1. AlGaInP3 in #8, +0.75% (100) biaxial strain: HSE06@PBE calculated smallest direct gap 2.189 eV
2. ZnMgO2 in #166, +1% uniaxial deformation along [1-100]: rigid-ion Morse (force field) (remark: without LO-TO splitting) highest zone-center phonon frequency 702 cm⁻¹
3. tungsten disulfide in #194, +1% (0001) biaxial strain: PET-OMat-S+D3(BJ) (machine-learned potential) energy relative to the unstrained cell 2.942 meV/atom, mean in-plane stress, positive in tension 2.634 GPa
4. NbTa2TiC4 in #10, +1.5% biaxial strain parallel to (001), zero out-of-plane strain: DFT-PBE density of states within about 0.2 eV of the Fermi level 0.355 states/eV per atom
5. GeSi3O8 in Immm, +1.5% biaxial strain in the (001) plane, other dimensions held: HSE06@PBE calculated band gap 5.5 eV
6. Al5P4As in #160: PET-MAD-S 1.6 (machine-learned potential) shear modulus (Hill average) 45.97 GPa, Young's modulus (Hill average) 115.1 GPa, elastic constant C11 147.4 GPa, elastic constant C12 46.69 GPa, elastic constant C13 37.08 GPa, elastic constant C33 158.3 GPa
7. VAsBr, 2D sheet, ε_biax = +1% in plane: DFT-PBE (remark: doubtful: the smearing may have much effect on the result) largest spin moment on one atom 0.630 μB
8. BST50 in #38: DFT-PBEsol calculated band gap 2.0 eV [experimental value: BaSrTi2O6 (alloy, Pm-3m): band gap = 3.46 eV (film, optical absorption edge)]
9. MnInSr2O5F in #47: DFT-PBEsol (remark: not the ground state) formation energy -2.3 eV per atom
10. YLuO3 in R-3c: DFT-r2SCAN volume 14 Å³ per atom
11. rhombohedral molybdenum disulfide, +1.5% biaxial strain parallel to (0001), zero out-of-plane strain: DFT (LDA) energy relative to the unstrained cell 7.143 meV/atom, mean in-plane stress, positive in tension 4.394 GPa
12. InScO3 in #155: DFT-PBE bulk modulus 163 GPa
13. LiInB2C2 in P-3m1: PET-OMat-S (machine-learned potential) formation energy 0.0 eV per atom
14. VNiZn in Imm2, on the lattice of VNiAg: DFT-PBEsol (remark: doubtful) largest spin moment on one atom 0.212 μB
15. WTiGe2Si2 in #38: DFT-r2SCAN volume 15 Å³ per atom
16. sodium lanthanum titanate in #123: DFT (LDA) (remark: doubtful) hole mass (harmonic mean over directions) 1.204 m_e
17. Ru3Mo in #156: DFT-r2SCAN volume 14 Å³ per atom
18. AlHf2Be2Sb in #187, +0.8% (0001) biaxial strain: DFT (LDA) lattice constant a 3.947 Å, lattice constant c 7.014 Å, density 9.189 g/cm³, mean distance to the nearest neighbour 2.464 Å, shortest distance from Hf to its first shell of neighbours 2.834 Å, longest distance from Hf to its first shell of neighbours 2.918 Å
19. In2PAs in #122, +1.5% uniaxial deformation along [001]: DFT (LDA) energy relative to the unstrained cell 1.004 meV/atom, uniaxial stress, positive in tension 0.828 GPa
20. TaSiC2 in #156: PET-MAD-S 1.6 (machine-learned potential) (remark: without LO-TO splitting) highest zone-center phonon frequency 775 cm⁻¹
21. Al3Cr12Hf in #123: DFT-PBE formation energy 0.1 eV per atom
22. indium(I) chloride, 2D sheet: DFT-PBE mean distance to the nearest neighbour 2.852 Å, height between the outermost atoms 3.376 Å, lattice constant a 4.462 Å, mean distance from the Cl site to its 5 nearest neighbours 3.129 Å
23. brucite-type H2CdO2, -0.5% (0001) biaxial strain: GW (G0W0@PBE) calculated smallest direct gap 4.010 eV
24. HgMgTe2 in #156: DFT-PBEsol shear modulus (Hill average) 12.14 GPa, Young's modulus (Hill average) 32.98 GPa, elastic constant C11 57.31 GPa, elastic constant C12 33.49 GPa, elastic constant C13 25.97 GPa
25. high-temperature clinoenstatite (magnesium metasilicate) in #15: HSE06@PBE calculated smallest direct gap 6.875 eV [experimental value: MgSiO3 (enstatite, Pbca): band gap = 8.8 eV (300 K, normal-incidence specular reflectance)]
26. CdGeO2 in #99, under 1 GPa: r2SCAN+rVV10 calculated smallest direct gap 1.460 eV
27. V2NbHfO8 in #12, +1.2% (100) biaxial strain: RPBE largest spin moment on one atom 1.466 μB
28. 9R lithium: BLYP lowest optical phonon at the zone centre (negative if imaginary) 110.6 cm⁻¹
29. W3Mo2 in Fmmm: DFT-PBEsol longest distance from Mo to its first shell of neighbours 2.725 Å
30. NbLiS3 in #167: DFT-PBE (remark: doubtful) density of states within about 0.2 eV of the Fermi level 0.096 states/eV per atom
31. HgNi4Fe3 in #47, -0.8% (001) biaxial strain: DFT-PBE net magnetic moment 1.3 μB per atom
32. zinc-blende InP in F-43m: DFT (LDA) calculated band gap 0.5 eV [experimental value: band gap = 1.35 eV (cubic (-43m))]